{"formula": "Mg₅ZrTa₃", "sg": "C2", "xc": "PBEsol", "density of states N(E) averaged over approximately EF ± 0.4 eV [states/eV per atom]": 0.602}
{"formula": "AsN₂F₅", "sg": "Immm", "xc": "LDA", "remark": "doubtful", "harmonic mean of the directional hole effective masses [m₀]": 5.440}
{"formula": "Sr₂MnNbO₆", "sg": "I4/m", "xc": "MACE-MPA-0 (machine-learned potential)", "average volume per atom [Å³ per atom]": 13.0}
{"formula": "C₇H₆As₂", "sg": "P2₁", "case": "at the lattice parameters of C₇H₆P₂", "xc": "rVV10", "remark": "doubtful", "harmonic mean of the directional hole effective masses [m₀]": 1.506}
{"formula": "YCo₂NiGa₄", "sg": "R3̄m", "xc": "HISS", "average volume per atom [Å³ per atom]": 14.6}
{"formula": "KSrHfNbO6", "sg": "F-43m", "xc": "MACE-MPA-0+D3(BJ) (machine-learned potential)", "average volume per atom [Å³ per atom]": 13.6}
{"formula": "CsRbMgI₄", "sg": "Cmcm", "xc": "r2SCAN", "remark": "doubtful", "harmonic mean of the directional hole effective masses [m₀]": 1.165}
{"formula": "TiPtS₃Te", "sg": "P3m1", "xc": "rev-vdW-DF2", "ΔEf [eV/atom]": -0.85}
{"formula": "CS14", "sg": "R-3m", "case": "at 3 GPa", "xc": "HSE06+D3(BJ)", "remark": "doubtful", "me* [m₀]": 1.26}
{"formula": "Pb₂LaTaO₆", "sg": "R3̄", "xc": "MACE-MPA-0 (machine-learned potential)", "average volume per atom [Å³ per atom]": 16.0}
{"formula": "NbWMn₄", "sg": "P3̄m1", "xc": "PBEsol", "C33 [GPa]": 460.8, "C44 [GPa]": 94.03, "isotropic Poisson ratio (VRH)": 0.346, "longitudinal wave speed cL in a polycrystal [km/s]": 6.219, "transverse elastic wave velocity in the polycrystal [km/s]": 3.020, "Debye characteristic temperature from elastic data [K]": 437.1}
{"formula": "Ti₂AlC MAX phase", "xc": "PBEsol+DMFT", "theoretical Eg [eV]": 0.00, "measured": "band gap = 0 eV (MAX phase, a metal, no gap)"}
{"formula": "ZrNb₂ReS₈", "sg": "P3m1", "case": "+2.25% shear deformation between [11̄00] and [112̄0]", "xc": "r2SCAN+D3(BJ)", "density of states N(E) averaged over approximately EF ± 0.4 eV [states/eV per atom]": 0.553, "strain energy [meV/atom]": 0.849, "shear component of the stress tensor [GPa]": 0.767}
{"formula": "Na₂Co₂TeO₆", "sg": "C2/m", "xc": "LDA+U", "total magnetic moment per atom [μB per atom]": 0.55}
{"formula": "YCuPbS3", "sg": "P21/m", "xc": "HSE06", "crystal density [g/cc]": 5.808, "avg. NN distance rNN [Å]": 2.521, "a-axis lattice constant [Å]": 3.923, "lattice constant b [Å]": 10.23, "c-axis length [Å]": 6.787, "cell angle beta (conventional cell) [degrees]": 106.8, "measured": "YCuPbS3 (orthorhombic): density = 5.818 g/cm³ (calculated from X-ray cell)"}
{"formula": "In₄Ga₂P₃As₃", "sg": "P4̄m2", "xc": "PBEsol", "ΔEf [eV/atom]": -0.22}
{"formula": "TaIr₅", "sg": "C2/m", "case": "at the lattice parameters of TaPt₅", "xc": "r2SCAN", "compression modulus [GPa]": 263}
{"formula": "CsZnP", "sg": "P6̄m2", "case": "uniaxially strained by -2.4% along [11̄00]", "xc": "r2SCAN", "average volume per atom [Å³ per atom]": 27.8}
{"formula": "Co₂O", "sg": "P3̄1m", "xc": "r2SCAN", "total magnetic moment per atom [μB per atom]": 1.47}
{"formula": "YbAsO₄", "sg": "I4₁/amd", "case": "uniaxially strained by -1.5% along [001]", "xc": "MS2", "remark": "4f levels left out", "harmonic mean of the directional hole effective masses [m₀]": 2.759}
{"formula": "MgCrF₅", "sg": "C2/c", "case": "up-up-down-down spin configuration", "xc": "HSE06", "total magnetic moment per atom [μB per atom]": 0.00}
{"formula": "USiS", "sg": "P4/nmm", "case": "under biaxial strain of +2.4% in the (001) plane", "xc": "HISS", "theoretical Eg [eV]": 0.00}
{"formula": "pyrochlore NaTaO₃", "xc": "LAK", "average volume per atom [Å³ per atom]": 14.3, "measured": "NaTaO3 (Pnma): volume = 12.54 Å³/atom (diffraction)"}
{"formula": "NbAs2", "sg": "C2/m", "case": "-3% biaxial strain in the (100) plane, other dimensions held", "xc": "r2SCAN", "strain energy [meV/atom]": 34.82, "average in-plane stress (σxx + σyy)/2 (tensile > 0) [GPa]": -10.70}